Within DFT (PBEsol), intermetallic Zr₂CoCu (Pm) (uniaxially strained by +0.75% along [001]) is found to have a unit-cell parameter a of 3.287 angstrom, a lattice constant b of 4.044 angstrom, a cell length c of 5.235 angstrom, a calculated density of 7.709 g/cm^3, a mean nearest-neighbour distance of 2.623 angstrom and a min. Co–1NN distance of 2.577 angstrom.
Within DFT-LDA, BAlN2 (P-4m2) is found to have a GH of 192.5 GPa, an E_VRH of 469.8 GPa, a stiffness matrix element C11 of 602.5 GPa, a stiffness matrix element C12 of 36.67 GPa and a stiffness matrix element C13 of 177.4 GPa.
In₄N₃Cl₃ (Cm) (biaxially strained by +1% in the (001) plane, cell otherwise fixed) was studied in HSE06@PBE (remark: doubtful: the step to a band edge, which was taken from another method's bands, may not hold here), where its calculated lowest direct band-gap energy E_dir equals 0.490 eV.
Within PET-OMAD-S (machine-learned potential), CdGeAs₄P₂ (P-6m2) (6 GPa) is found to have a volume per atom of 18 Å³ per atom.
K₂ClBr (R-3m) was studied in DFT-LDA, where its me* equals 0.38 m0.
HfSSe (P3m1) (+1.5% shear strain between [1-100] and [11-20]) was studied in HSE06 hybrid DFT, where its calculated lowest direct band-gap energy E_dir equals 2.303 eV.
Experimentally, ZnSiAs2 (I-42d) has a band gap of 1.74 eV (chalcopyrite, 298 K, pseudodirect). chalcopyrite ZnSiAs₂ (I-42d) was studied in HSE06@PBE, where its calculated energy gap equals 1.8 eV.
CuIn2Sn2 (C2/c) (-1.5% uniaxial strain along [010]) was studied in DFT (PBEsol) (remark: doubtful), where its ⟨ε⊥⟩ equals 0.227 %.
Within MACE-MPA-0 (machine-learned potential), PbSi₅C₆ (P3m1) (remark: without LO-TO splitting) is found to have a top zone-centre optical mode of 830 cm^-1.
Measurements on AlAs (F-43m) find a shear modulus of 42.4 GPa and a Young's modulus of 116 GPa. Within DFT (PBEsol), AlAs (Pa-3) is found to have a GH of 42.36 GPa, an E_VRH of 106.2 GPa, a stiffness matrix element C11 of 125.0 GPa, a stiffness matrix element C12 of 45.17 GPa and a stiffness matrix element C44 of 44.07 GPa.
beta-InSe was studied in PBEsol+D3, where its lowest zone-center optical phonon frequency (negative if imaginary) equals 20.01 cm^-1.
hafnium zirconium oxide (HfZr₃O₈) (P-42m) (biaxial ε∥ = -3%, (110) plane) was studied in PET-OMat-S (machine-learned potential), where its volume per atom equals 11 Å³ per atom.
intermetallic AgAu₂Sn (Pmm2) (same cell size and shape as AgCu₂Sn) was studied in r2SCAN meta-GGA, where its calculated energy gap equals 0.0 eV.
lithium bismuth chloride (LiBiCl₆) (R-3) (uniaxially strained by +2% along [0001]) was studied in DFT (PBEsol), where its strain energy per atom equals 0.586 meV atom⁻¹ and its uniaxial stress (tension positive) equals 0.530 GPa.
Sn2GePb (Pmm2) was studied in DFT (PBE), where its E_form equals 0.1 eV atom⁻¹.
Within vdW-DF2, PbGeO₃ (Pm-3m) (remark: doubtful) is found to have a density of states within about 0.2 eV of the Fermi energy of 0.147 states/eV per atom.
Within DFT (PBE), tantalum niobium phosphide (TaNbP₂) (Pmmn) is found to have a volume per atom of 16 Å³ per atom.
Within DFT (PBE), ZrSn₂GeO₈ (Cmm2) is found to have a hole effective mass (harmonic mean over directions) of 1.677 m0.
Experiment gives Ag2CrO4 (orthorhombic, Pnma) a band gap of 1.76 eV (powder, UV-vis diffuse reflectance). silver chromium oxide (Ag₂CrO₄) (Cmcm) was studied in HSEsol, where its calculated energy gap equals 2.1 eV.
Within DFT (PBEsol), Cs₄MnAs₂Cl₁₂ (R-3m) (uniaxially strained by +1.5% along [1-100]) is found to have a maximum local spin moment of 4.204 Bohr magnetons, a strain energy per atom of 0.488 meV atom⁻¹ and a uniaxial stress (tension positive) of 0.349 GPa.
Measurements on Ga2O3 (C2/m) find a volume of 10.44 Å³/atom (273 K, diffraction). gallium oxide (Ga₂O₃) (P3₁21) was studied in MACE-MPA-0 (machine-learned potential), where its volume per atom equals 14 Å³ per atom.
hafnium tantalum niobium carbide (Hf₆TaNbC₈) (C2/m) (biaxial ε∥ = -3%, (001) plane) was studied in DFT (PBEsol), where its volume per atom equals 11 Å³ per atom.
Within PET-OMAD-S (machine-learned potential), lead mercury sulfide (PbHgS₂) (I4/mcm) is found to have a volume per atom of 22 Å³ per atom.
Within DFT-LDA, AlB₅N₆ (Cm) is found to have a volume per atom of 6 Å³ per atom.